Computed values

r²SCAN gives LaCu2HgSi [I4mm] (remark: without LO-TO splitting) a top zone-centre optical mode of 311 cm^-1.
PBEsol predicts that triclinic LaSeO₃F [P1̄] (-4.5% uniaxial strain along [001], other dimensions held) (remark: without LO-TO splitting) has a top zone-centre optical mode of 843 cm^-1.
HSE06 predicts that tetragonal CuSrO₂ (remark: without LO-TO splitting) has a top zone-centre optical mode of 511 cm^-1. Experiment gives CuSrO2 (Cmcm) a highest zone-centre phonon of 580 cm⁻¹ (single crystal, polarized far-infrared reflectivity fit).
PBEsol predicts that trigonal GaTaTiC [P3̄m1] (on the lattice of HfTaGaC) (remark: without LO-TO splitting) has a top zone-centre optical mode of 645 cm^-1.
HSE06 predicts that monoclinic AuAgSr₂O₄ [C2/m] (+0.5% biaxial strain in the (100) plane) (remark: without LO-TO splitting) has a top zone-centre optical mode of 566 cm^-1.
r²SCAN gives rhombohedral Zn₂HgBeS₄ [R3m] (remark: without LO-TO splitting) a top zone-centre optical mode of 605 cm^-1.
r²SCAN gives tetragonal Mg₄Co₂Fe [I4/mmm] (remark: doubtful: it relaxed to a cell whose proportions differ from the given one's by over 8%; without LO-TO splitting) a top zone-centre optical mode of 350 cm^-1.
PBEsol predicts that trigonal TlGeGaF₆ [P3] (remark: without LO-TO splitting) has a top zone-centre optical mode of 524 cm^-1.
PBEsol gives tetragonal CdNaRbTe₂ [I4̄m2] (remark: without LO-TO splitting) a top zone-centre optical mode of 206 cm^-1.
PBEsol gives tetragonal LiTi [P4/nmm] (remark: without LO-TO splitting) a top zone-centre optical mode of 332 cm^-1.
PET-OMat-S (machine-learned potential) predicts that orthorhombic AuRb₃I₄ [Cmmm] (remark: doubtful: it relaxed to a cell whose proportions differ from the given one's by over 8%; without LO-TO splitting) has a top zone-centre optical mode of 181 cm^-1.
PET-OMat-S (machine-learned potential) predicts that monoclinic ordered Sr₀.₅Ca₀.₅O₂ [C2] (remark: without LO-TO splitting) has a top zone-centre optical mode of 838 cm^-1.
PET-OMat-S (machine-learned potential) predicts that orthorhombic Ag₂SiTe₃ [Cmc2₁] (remark: without LO-TO splitting) has a top zone-centre optical mode of 348 cm^-1.
MACE-MPA-0+D3(BJ) (machine-learned potential) predicts that PbCl4 [C2/c] (at 3 GPa) (remark: without LO-TO splitting) has a top zone-centre optical mode of 318 cm^-1.
r2SCAN+rVV10 predicts that trigonal ZrSn₂S₃Te₃ [P3m1] (remark: without LO-TO splitting) has a top zone-centre optical mode of 313 cm^-1.
r²SCAN gives orthorhombic YCaC₄ [Cmmm] (remark: without LO-TO splitting) a top zone-centre optical mode of 1817 cm^-1.